We ran PET-OMAD-S (machine-learned potential) on chalcopyrite Al0.5Ga0.5N and found that its elastic stiffness coefficient c44 is 150.7 GPa, its Poisson's ratio ν_H in the Hill approximation is 0.261, its Vickers hardness predicted by an empirical model is 16.11 GPa, its aggregate compressional wave velocity V_P is 8.347 km/s, its aggregate shear-wave velocity V_S is 4.746 km/s and its elastic Debye temperature θ_D is 707.8 K. When Li2AgAl in F-43m is calculated with DFT (PBEsol), the elastic stiffness coefficient c44 is 52.30 GPa, the Poisson's ratio ν_H in the Hill approximation is 0.268, the aggregate compressional wave velocity V_P is 4.864 km/s, the aggregate shear-wave velocity V_S is 2.740 km/s and the elastic Debye temperature θ_D is 367.4 K. We ran PET-OMAD-S (machine-learned potential) on HgZn2S3 in P3m1 and found that its elastic stiffness coefficient c44 is 23.57 GPa, its Poisson's ratio ν_H in the Hill approximation is 0.331, its aggregate compressional wave velocity V_P is 4.282 km/s, its aggregate shear-wave velocity V_S is 2.150 km/s and its elastic Debye temperature θ_D is 259.9 K. When BaPb2As2 in P-3m1 is calculated with DFT (PBEsol), the elastic stiffness coefficient c44 is 18.36 GPa and the Poisson's ratio ν_H in the Hill approximation is 0.406. When ordered Hf0.5Zr1.5AlC in P3m1 is calculated with PET-OMat-S (machine-learned potential), the elastic stiffness coefficient c44 is 83.61 GPa, the Poisson's ratio ν_H in the Hill approximation is 0.214, the aggregate compressional wave velocity V_P is 6.095 km/s, the aggregate shear-wave velocity V_S is 3.676 km/s and the elastic Debye temperature θ_D is 468.6 K. When NbRuAl2 in I-4m2 is calculated with PET-OMat-S (machine-learned potential), the elastic stiffness coefficient c44 is 57.87 GPa and the Poisson's ratio ν_H in the Hill approximation is 0.381. When Li2AuGa in F-43m is calculated with DFT (PBEsol), the elastic stiffness coefficient c44 is 59.69 GPa and the Poisson's ratio ν_H in the Hill approximation is 0.302. When MoAl2 in P6/mmm is calculated with MACE-MPA-0 (machine-learned potential), the elastic stiffness coefficient c44 is 47.20 GPa, the Poisson's ratio ν_H in the Hill approximation is 0.344, the aggregate compressional wave velocity V_P is 6.518 km/s, the aggregate shear-wave velocity V_S is 3.175 km/s and the elastic Debye temperature θ_D is 430.4 K. When HfTaC2 in P4/mmm is calculated with PET-OMat-S (machine-learned potential), the elastic stiffness coefficient c44 is 168.6 GPa, the Poisson's ratio ν_H in the Hill approximation is 0.212, the aggregate compressional wave velocity V_P is 6.260 km/s, the aggregate shear-wave velocity V_S is 3.783 km/s and the elastic Debye temperature θ_D is 546.9 K. When Zn2HgSeTe2 in I-4m2 is calculated with PET-OMAD-S (machine-learned potential), the elastic stiffness coefficient c44 is 28.80 GPa, the Poisson's ratio ν_H in the Hill approximation is 0.323, the aggregate compressional wave velocity V_P is 3.415 km/s, the aggregate shear-wave velocity V_S is 1.746 km/s and the elastic Debye temperature θ_D is 191.6 K. When zinc-blende CdTe in F-43m (external pressure of 2 GPa) is calculated with DFT (PBEsol), the elastic stiffness coefficient c44 is 18.92 GPa, the Poisson's ratio ν_H in the Hill approximation is 0.381, the aggregate compressional wave velocity V_P is 3.351 km/s, the aggregate shear-wave velocity V_S is 1.471 km/s and the elastic Debye temperature θ_D is 154.5 K. Measurements on CdTe (F-43m) at ambient pressure find a Poisson's ratio of 0.4 and a Debye temperature of 158 K. Measurements on CdTe (zincblende, F-43m) at ambient pressure find a C44 of 19.94 GPa (298 K), a longitudinal speed of sound of 3.35 km/s and a transverse speed of sound of 1.7 km/s (300 K). We ran DFT (PBEsol) on wurtzite InN in P6_3mc (external pressure of 1.5 GPa) and found that its elastic stiffness coefficient c44 is 47.64 GPa, its Poisson's ratio ν_H in the Hill approximation is 0.333, its aggregate compressional wave velocity V_P is 5.526 km/s, its aggregate shear-wave velocity V_S is 2.762 km/s and its elastic Debye temperature θ_D is 372.2 K. In experiments on InN (P63mc), the C44 is 55 GPa (film, grazing-incidence inelastic x-ray scattering). In experiments on InN (P63mc) at ambient pressure, the Debye temperature is 660 K (298 K). When HfPdSi in F-43m is calculated with r2SCAN meta-GGA, the elastic stiffness coefficient c44 is 87.22 GPa, the Poisson's ratio ν_H in the Hill approximation is 0.316, the aggregate compressional wave velocity V_P is 5.111 km/s, the aggregate shear-wave velocity V_S is 2.650 km/s and the elastic Debye temperature θ_D is 335.3 K. When rhombohedral LiNbO3 in R3c is calculated with PET-OMAD-S (machine-learned potential), the elastic stiffness coefficient c44 is 60.82 GPa, the Poisson's ratio ν_H in the Hill approximation is 0.243, the aggregate compressional wave velocity V_P is 6.565 km/s, the aggregate shear-wave velocity V_S is 3.825 km/s and the elastic Debye temperature θ_D is 576.6 K. Measurements on it find a C44 of 60 GPa (single crystal, constant field), a Poisson's ratio of 0.25, a longitudinal speed of sound of 6.57 km/s (acoustic velocity for backward Brillouin scattering), a transverse speed of sound of 3.777 km/s (trigonal, single crystal, 293 K, Hill average of single-crystal constants, adiabatic, resonance) and a Debye temperature of 572.2 K (298 K, from elastic constants, Hill average from single-crystal elastic constants, ultrasonic pulse). When MoZrTiN3 in I4mm is calculated with SevenNet-0 (machine-learned potential), the elastic stiffness coefficient c44 is 31.30 GPa, the Poisson's ratio ν_H in the Hill approximation is 0.369, the aggregate compressional wave velocity V_P is 6.787 km/s, the aggregate shear-wave velocity V_S is 3.095 km/s and the elastic Debye temperature θ_D is 470.8 K. When B1 MgSe is calculated with DFT (PBE), the elastic stiffness coefficient c44 is 42.32 GPa, the Poisson's ratio ν_H in the Hill approximation is 0.222, the aggregate compressional wave velocity V_P is 5.324 km/s, the aggregate shear-wave velocity V_S is 3.183 km/s and the elastic Debye temperature θ_D is 380.8 K. We ran PET-OMAD-S (machine-learned potential) on ordered Ga0.75Al0.25P in R3m and found that its elastic stiffness coefficient c44 is 38.66 GPa, its Poisson's ratio ν_H in the Hill approximation is 0.265, its Vickers hardness predicted by an empirical model is 6.683 GPa, its aggregate compressional wave velocity V_P is 6.118 km/s, its aggregate shear-wave velocity V_S is 3.458 km/s and its elastic Debye temperature θ_D is 420.5 K. We ran DFT (PBEsol) on BeHfSi in P63/mmc and found that its elastic stiffness coefficient c44 is 148.2 GPa, its Poisson's ratio ν_H in the Hill approximation is 0.181, its aggregate compressional wave velocity V_P is 6.113 km/s, its aggregate shear-wave velocity V_S is 3.815 km/s and its elastic Debye temperature θ_D is 521.7 K. When Cu3Sn in Pm-3m is calculated with DFT (PBEsol), the elastic stiffness coefficient c44 is 54.50 GPa, the Poisson's ratio ν_H in the Hill approximation is 0.343, the aggregate compressional wave velocity V_P is 4.540 km/s, the aggregate shear-wave velocity V_S is 2.220 km/s and the elastic Debye temperature θ_D is 309.1 K. Experimentally, Cu3Sn (phase not stated) has a Poisson's ratio of 0.299 (298 K). When Heusler ScPd2Sn is calculated with DFT-LDA, the elastic stiffness coefficient c44 is 70.49 GPa and the Poisson's ratio ν_H in the Hill approximation is 0.392. When AuPd2In in P-3m1 is calculated with PET-OMAD-S (machine-learned potential), the elastic stiffness coefficient c44 is 51.87 GPa, the Poisson's ratio ν_H in the Hill approximation is 0.385, the aggregate compressional wave velocity V_P is 3.811 km/s, the aggregate shear-wave velocity V_S is 1.648 km/s and the elastic Debye temperature θ_D is 216.9 K. When Ni3SnIn2 in P-6m2 is calculated with MACE-MPA-0 (machine-learned potential), the elastic stiffness coefficient c44 is 44.10 GPa, the Poisson's ratio ν_H in the Hill approximation is 0.281, the aggregate compressional wave velocity V_P is 4.392 km/s, the aggregate shear-wave velocity V_S is 2.425 km/s and the elastic Debye temperature θ_D is 309.7 K. We ran PBEsol+D3 on CsZnCl3 in Pm-3m and found that its elastic stiffness coefficient c44 is 27.63 GPa, its Poisson's ratio ν_H in the Hill approximation is 0.272, its aggregate compressional wave velocity V_P is 4.257 km/s, its aggregate shear-wave velocity V_S is 2.381 km/s and its elastic Debye temperature θ_D is 273.3 K. We ran PET-OMAD-S (machine-learned potential) on PtTe2 in P-3m1 and found that its elastic stiffness coefficient c44 is 20.36 GPa, its Poisson's ratio ν_H in the Hill approximation is 0.333, its aggregate compressional wave velocity V_P is 3.047 km/s, its aggregate shear-wave velocity V_S is 1.526 km/s and its elastic Debye temperature θ_D is 175.6 K.